- (110) NbC surface [F-43m], 10.2 Å film: PBEsol DOS near E<sub>F</sub> (about ±0.2 eV) 0.477 states/eV per atom
- Ni<sub>2</sub>MnIn [Fm-3m]: LDA DOS near E<sub>F</sub> (about ±0.2 eV) 0.662 states/eV per atom, mean Fermi velocity ⟨v<sub>F</sub>⟩ 4.580 10⁵ m/s, DOS spin polarization near E<sub>F</sub> -31.81 %, max. atomic spin moment m<sub>s</sub> 3.417 μB [expt.: ordered moment = 3.7 μB (for Mn, 15 K, XMCD)]
- Li3Ag2 [P4/mmm]: r2SCAN DOS near E<sub>F</sub> (about ±0.2 eV) 0.300 states/eV per atom
- (110) Ag surface, 8.5 Å film: revPBE+D3(BJ) (remark: doubtful) DOS near E<sub>F</sub> (about ±0.2 eV) 0.321 states/eV per atom
- (001) NiSi surface [Pmmn], 18.7 Å film: r2SCAN DOS near E<sub>F</sub> (about ±0.2 eV) 0.325 states/eV per atom
- Ta<sub>3</sub>Ge<sub>2</sub>Si<sub>4</sub>, film, in (001) orientation,, about 13 Å thick ({0001} on the underlying hexagonal axes), with Pt for the outermost Si: PBEsol DOS near E<sub>F</sub> (about ±0.2 eV) 0.580 states/eV per atom
- CoNiAl<sub>2</sub>, film, in (110) orientation,, about 10 Å thick: PBE DOS near E<sub>F</sub> (about ±0.2 eV) 0.538 states/eV per atom, DOS spin polarization near E<sub>F</sub> 13.96 %, max. atomic spin moment m<sub>s</sub> 0.398 μB
- (100) ordered Ta<sub>0.5</sub>Nb<sub>0.5</sub>N surface [Imm2], 4.4 Å film: LDA DOS near E<sub>F</sub> (about ±0.2 eV) 0.816 states/eV per atom